HSE gives LaMnFeSi2 [I-4m2, no. 119] a volume of 18.6 Å³/atom. GGA-PBEsol gives Au2SbTe [P-6m2, no. 187] (lattice fixed to that of Cu2SbTe) (remark: doubtful) a mean Fermi velocity of 11.30 10⁵ m/s. r²SCAN gives ScMgPd6 [P4/mmm, no. 123] a formation energy of -0.67 eV/atom. PET-OMat-S (machine-learned potential) predicts that VFePt2 [P4/mmm, no. 123] has a lowest optical phonon at the zone centre (negative if imaginary) of 83.56 cm⁻¹. r2SCAN+D3(BJ) predicts that TiGaB [P-6m2, no. 187] has a volume of 12.0 Å³/atom. OFR2 gives VRh [Pm-3m] a density of states within about 0.2 eV of the Fermi level of 1.272 states/eV per atom, a mean Fermi velocity of 3.225 10⁵ m/s, a spin polarisation near the Fermi level of 66.10 % and a largest spin moment on one atom of 1.408 μB. GGA-PBEsol predicts that TiZn2Ir [P4/mmm, no. 123] (remark: doubtful: the cell and its end members may not have kept one structure) has an energy of mixing from TiIr3 and TiZn3 in the Pm-3m structure of 10.72 meV/atom. HISS predicts that Cu2MgSiS3Te [Cm, no. 8] (remark: doubtful) has a hole mass (harmonic mean over directions) of 0.742 m_e. Experimentally, ScPd2Sn (Fm-3m) has a band gap of 0 eV (a metal, no gap). HSE predicts that Heusler ScPd2Sn has a theoretical band gap of 0.00 eV. r2SCAN+D3(BJ) gives Ti2Pt2S3Se5 [Pm, no. 6] (+1.5% [001] uniaxial strain) an energy relative to the unstrained cell of 0.320 meV/atom and a uniaxial stress, positive in tension of 0.371 GPa. PET-OMAD-S (machine-learned potential) gives V4Mo [R-3m, no. 166] (under 16 GPa) a lowest optical phonon at the zone centre (negative if imaginary) of 189.8 cm⁻¹. MS2 predicts that IrGa2 [Immm, no. 71] (remark: doubtful: it includes the strain energy of another functional's geometry) has a formation energy of -0.36 eV/atom. r²SCAN gives Y2Sc [Cmcm] (on the lattice of La2Sc) a density of states within about 0.4 eV of the Fermi level of 1.794 states/eV per atom, a Drude plasma energy (mean over directions) of 2.915 eV and a resistivity times mean free path, ρλ (mean over directions) of 13.08 10⁻¹⁶ Ω m². HSE gives TiTa2V3C3 [P3m1] a formation energy of -0.66 eV/atom. WC gives MgCd2S2Se [I-4m2, no. 119] a hole mass (harmonic mean over directions) of 0.374 m_e. rMS-RPBEl predicts that Cd2Pb2SSe3 [P3m1] has a formation energy of -0.41 eV/atom.